{"compound": "Rb3NaI4", "space_group": "Cmmm", "method": "r2SCAN meta-GGA", "harmonic mean of the directional hole effective masses [m_e]": 1.124}
{"compound": "Al2B3P4As", "space_group": "R3m", "method": "HSE06 hybrid DFT", "theoretical energy gap [eV]": 1.05}
{"compound": "Ba2BN2Br", "space_group": "R-3m", "method": "SG4", "volume [A^3/atom]": 24.7}
{"compound": "ZrHgSe2", "space_group": "R3m", "method": "r2SCANh", "volume [A^3/atom]": 29.1}
{"compound": "IrPO4", "space_group": "I41md", "method": "r2SCAN meta-GGA", "conduction-band effective mass [m_e]": 0.55}
{"compound": "ordered Sn0.5Si0.5O2", "space_group": "Cmmm", "system": "under biaxial strain of -4.5% in the (001) plane", "method": "TASK", "theoretical lowest direct bandgap [eV]": 4.907}
{"compound": "AlB2-type TaB2", "space_group": "P6/mmm", "method": "GGA-PBEsol", "ρph(300 K) in the ab plane [micro-ohm cm]": 9.557, "c-axis ρe-ph at room temperature [micro-ohm cm]": 9.384, "electron-phonon coupling constant λ": 0.852, "electron mean free path λ (300 K) [nm]": 6.648, "observed": "resistivity = 14 μΩ cm (298 K, probably sintered sample)"}
{"compound": "LaLuCu2O2S2", "space_group": "P4mm", "method": "PBEsol+U", "K0 [GPa]": 94}
{"compound": "GaN", "system": "+1.2% uniaxial deformation along [11-20]", "method": "rMS-RPBEl", "volume [A^3/atom]": 11.6, "observed": "unstrained GaN (P63mc): volume = 11.52 Å³/atom (diffraction)"}
{"compound": "ordered Sr0.5Ca1.5Si0.5Ge0.5O4", "space_group": "C2", "method": "rigid-ion Morse (force field)", "speed of sound (shear waves, polycrystal) [km s⁻¹]": 3.131, "Debye temperature (elastic) [K]": 429.4}
{"compound": "AlPSiS", "space_group": "P3m1", "method": "optB88-vdW", "lowest zone-center optical phonon frequency (negative if imaginary) [1/cm]": 96.89}
{"compound": "F", "space_group": "P21/c", "method": "HSE06+D3(BJ)", "theoretical lowest direct bandgap [eV]": 6.666}
{"compound": "Mg4IrRhGe2", "space_group": "P-6m2", "method": "HISS", "volume [A^3/atom]": 17.1}
{"compound": "ordered ZrTiGe0.5Si0.5", "space_group": "P4mm", "system": "under biaxial strain of -1% in the (001) plane", "method": "r2SCAN meta-GGA", "a-axis length [Å]": 3.774, "c-axis lattice parameter [Å]": 7.419, "ρ [g/cm³]": 5.953, "mean nearest-neighbor separation [Å]": 2.709, "minimum distance from Ti to its nearest neighbors [Å]": 2.667, "maximum distance from Ti to its first-shell neighbors [Å]": 2.710}
{"compound": "TiAgCo4", "space_group": "F-43m", "method": "GGA-PBEsol", "remark": "doubtful", "theoretical energy gap [eV]": 0.00}
{"compound": "SrAg2Te2", "space_group": "P-3m1", "method": "GW (G₀W₀@r2SCAN)", "theoretical energy gap [eV]": 1.83}
{"compound": "NiAgGaAl", "space_group": "F-43m", "system": "with the lattice vectors of NiCuGaAl", "method": "optB88-vdW", "total magnetic moment per atom [μB/atom]": 0.00}
{"compound": "Nb4ZrS9Te", "space_group": "P3m1", "method": "HSE06+D3(BJ)", "volume [A^3/atom]": 19.1}
{"compound": "ordered Ga0.25Al0.75As0.25Sb0.75", "space_group": "P3m1", "method": "r2SCAN meta-GGA", "formation energy from the elements [eV per atom]": -0.28}
{"compound": "MgGeO3", "space_group": "C2/m", "system": "with the lattice vectors of MgSiO3", "method": "r2SCAN meta-GGA", "theoretical energy gap [eV]": 4.00, "observed": "unstrained MgGeO3 (Pbca): optical gap = 5.68 eV (polycrystal, 295 K, diffuse reflectance)"}
{"compound": "ordered Sc0.5Al0.5N", "space_group": "R-3m", "system": "at a pressure of 2.5 GPa", "method": "GGA-PBEsol", "volume [A^3/atom]": 9.6}
{"compound": "VMnZn", "space_group": "I4mm", "method": "SCAN+rVV10", "mean density of states in a window of roughly ±0.2 eV centred on EF [states/eV per atom]": 0.549, "mean Fermi velocity ⟨vF⟩ [10⁵ m/s]": 1.708}
{"compound": "KRbLaAsSe4", "space_group": "P2/m", "method": "r2SCAN meta-GGA", "remark": "without LO-TO splitting", "top zone-centre optical mode [1/cm]": 190}
{"compound": "BaCuP", "space_group": "P-6m2", "method": "PET-OMAD-S (machine-learned potential)", "volume [A^3/atom]": 22.5}
{"compound": "ordered K0.5Na0.5AgC2N2", "space_group": "P2/m", "system": "at a pressure of 2 GPa", "method": "GGA-PBEsol", "volume [A^3/atom]": 16.9}
{"compound": "Mg3Hg3Se2S4", "space_group": "Cm", "method": "HSE06 hybrid DFT", "lowest zone-center optical phonon frequency (negative if imaginary) [1/cm]": 28.52}
{"compound": "HfZrPtTeS5", "space_group": "Cm", "method": "r2SCAN+rVV10", "formation energy from the elements [eV per atom]": -1.25}
{"compound": "fluorite-type CoSi2", "space_group": "Fm-3m", "system": "+2% biaxial strain in the (111) plane", "method": "DFT-LDA", "volume [A^3/atom]": 12.6, "observed": "unstrained CoSi2 (Fm-3m): volume = 12.87 Å³/atom (diffraction)"}
{"compound": "AgInSe2O8", "space_group": "C2/m", "method": "GGA-PBEsol", "remark": "doubtful", "harmonic mean of the directional hole effective masses [m_e]": 3.343}
{"compound": "ordered Mg0.2Cd0.8Te", "space_group": "I-4m2", "system": "under biaxial strain of -1% in the (001) plane", "method": "HSE06 hybrid DFT", "theoretical energy gap [eV]": 1.80}
{"compound": "Ga6P3SbAs2", "space_group": "Cm", "method": "PBEsol+D3(BJ)", "theoretical energy gap [eV]": 0.33}
{"compound": "NaScRuH6", "space_group": "F-43m", "method": "TM", "harmonic mean of the directional hole effective masses [m_e]": 5.572}